{"compound": "LaSH", "space_group": "P4/nmm", "system": "(100) surface, 4.1 Å film", "method": "revPBE+D3(BJ)", "electron affinity [eV]": 2.7}
{"compound": "TiCs₂Cl₄Br₂(110) slab", "space_group": "Imm2", "system": "6.0 Å film", "method": "PBE", "remark": "doubtful: it includes the strain energy of another functional's geometry", "surface energy [J/m2]": 0.1}
{"compound": "PdTeSe", "space_group": "P2₁3", "method": "PBEsol", "density of states within about 0.4 eV of the Fermi level [states/eV per atom]": 0.536, "energy of mixing from PdSe2 and PdTe2 in the Pa-3 structure [meV/atom]": -3.846}
{"compound": "WTa₂CN₂", "space_group": "Pm", "method": "r2SCAN", "volume [Å³/atom]": 11}
{"compound": "Cd₂LaCa", "space_group": "Fm3̄m", "method": "PET-OMAD-S (machine-learned potential)", "volume [Å³/atom]": 28}
{"compound": "SnHf₃S₆Se₂", "system": "two-dimensional (2D) nanosheet", "method": "HSE06", "ionization energy [eV]": 6.8}
{"compound": "IrTiO₄", "space_group": "Cmmm", "method": "r2SCAN", "density of states within about 0.4 eV of the Fermi level [states/eV per atom]": 0.349}
{"compound": "ordered Sn₀.₃₇₅Si₀.₁₂₅Ge₀.₅", "space_group": "P4̄3m", "method": "PBE", "volume [Å³/atom]": 28}
{"compound": "ordered InSe₀.₅S₀.₅", "space_group": "P3̄m1", "system": "two-dimensional (2D) nanosheet, 1 layer", "method": "PBE+D3(BJ)", "remark": "doubtful", "ionization energy [eV]": 6.1}
{"compound": "C54 TiSi2", "space_group": "Fddd", "system": "(001) surface, 10.7 Å film", "method": "PBEsol", "density of states within about 0.2 eV of the Fermi level [states/eV per atom]": 0.589}
{"compound": "α-Si₃N₄", "system": "N-site S (site 3 of 4), 1 in 16", "method": "PBEsol", "net spin moment of the cell [μB]": 1, "largest spin moment on one atom [μB]": 0.541}
{"compound": "W3MoS8", "space_group": "P-6m2", "system": "V substituting for Mo, 1 in 4", "method": "r2SCAN+D3(BJ)-ATM", "theoretical widest gap near the Fermi level [eV]": 0.767, "theoretical gap between filled and empty levels [eV]": 0.000, "measured": "Mo0.25W0.75S2 (alloy, P63/mmc): band gap 2.27 eV (1 layer, 300 K, scanning tunnelling spectroscopy)"}
{"compound": "B33 NiZr(001) slab", "space_group": "Cmcm", "system": "10.0 Å film", "method": "PBE", "surface energy [J/m2]": 1.9}
{"compound": "Zn₄SiGe₃N₈", "space_group": "P1", "method": "PBEsol", "volume [Å³/atom]": 11}
{"compound": "Cu2Sb-type AlMnGe(100) slab", "space_group": "P4/nmm", "system": "9.6 Å film", "method": "LDA", "remark": "doubtful: it includes the strain energy of another functional's geometry", "surface energy [J/m2]": 1.7}
{"compound": "NbTaScLaO₈", "space_group": "C2", "method": "HSE06", "theoretical band gap [eV]": 5.0}
{"compound": "MgZnGa4O8", "space_group": "F-43m", "method": "PBE+D3", "theoretical widest gap near the Fermi level [eV]": 2.664, "theoretical gap between filled and empty levels [eV]": 2.664, "measured": "Zn0.5Mg0.5Ga2O4 (alloy, spinel, Fd-3m): optical gap 4.75 eV (single crystal, 298 K, direct, from α² extrapolation, optical absorption)"}
{"compound": "SnPbNb₆", "space_group": "Pm3̄", "system": "Sn-site Mg, 1 in 4", "method": "optB88-vdW", "remark": "doubtful: the average over energy may be far from the value at the Fermi level itself, and can even change the other way", "density of states within about 0.4 eV of the Fermi level [states/eV per atom]": 1.137}
{"compound": "CuBa₂HgO₄", "space_group": "P4/mmm", "system": "neutral Hg interstitial, 32-atom cell, from the pure elements", "method": "SevenNet-l3i5 (machine-learned potential)", "defect formation energy [eV]": 1.7}
{"compound": "VHfO₄", "space_group": "Cmmm", "method": "revPBE", "density of states within about 0.2 eV of the Fermi level [states/eV per atom]": 0.488, "spin polarisation near the Fermi level [%]": 100, "largest spin moment on one atom [μB]": 1.030}
{"compound": "ZnCd₂Te₃", "space_group": "P3m1", "method": "PBE+D3(BJ)", "remark": "doubtful: it includes the strain energy of another functional's geometry", "energy of formation [eV/atom]": -0.3}
{"compound": "W2MoCrN4", "space_group": "P-3m1", "system": "Ni substituting for Cr, 1 in 4", "method": "PET-OMat-S (machine-learned potential)", "substitution energy [eV]": 1.1}
{"compound": "TiYSi(100) slab", "space_group": "P4/nmm", "system": "4.0 Å film", "method": "PBE", "density of states within about 0.2 eV of the Fermi level [states/eV per atom]": 0.818, "spin polarisation near the Fermi level [%]": 12.26, "largest spin moment on one atom [μB]": 0.696}
{"compound": "InScGa2O6", "space_group": "R3", "method": "MACE-MPA-0 (machine-learned potential)", "bulk modulus [GPa]": 176}
{"compound": "face-centered cubic Au", "method": "SevenNet-l3i5 (machine-learned potential)", "bulk modulus [GPa]": 139, "measured": "bulk modulus 171 GPa (fcc, 298 K, from elastic constants)"}
{"compound": "SnHfO₄(010) slab", "space_group": "P2₁/c", "system": "9.6 Å film", "method": "PBE", "electron affinity [eV]": 5.3}
{"compound": "rock-salt ScN(001) slab", "space_group": "Fm3̄m", "system": "13.4 Å film", "method": "LDA", "remark": "doubtful: it includes the strain energy of another functional's geometry", "surface energy [J/m2]": 1.5}
{"compound": "orthorhombic RhGe(100) slab", "system": "5.7 Å film", "method": "AM05", "remark": "doubtful: it includes the strain energy of another functional's geometry", "surface energy [J/m2]": 2.3}
{"compound": "cubic TiCaO₃", "space_group": "Pm3̄m", "method": "optB88-vdW", "shear modulus (Hill average) [GPa]": 108.9, "Young's modulus (Hill average) [GPa]": 272.8, "elastic constant C11 [GPa]": 353.7, "elastic constant C12 [GPa]": 99.42, "elastic constant C44 [GPa]": 98.13, "Poisson's ratio (Hill average)": 0.253, "measured": "TiCaO3 (Pnma): shear modulus 106 GPa (ultrasonic interferometry); TiCaO3 (perovskite, Pnma): Poisson's ratio 0.25"}
{"compound": "cubic Laves phase Ir₂Th", "system": "Th-site Ta, 1 in 8", "method": "r2SCAN", "density of states within about 0.4 eV of the Fermi level [states/eV per atom]": 0.830}
{"compound": "AuAlAsBr", "space_group": "Cc", "system": "(010) surface, 22.8 Å film", "method": "PBEsol", "theoretical band gap [eV]": 1.6}
{"compound": "MgGaAlO₄(112̄0) slab", "space_group": "R3m", "system": "4.7 Å film", "method": "MS2", "theoretical smallest direct gap [eV]": 3.089}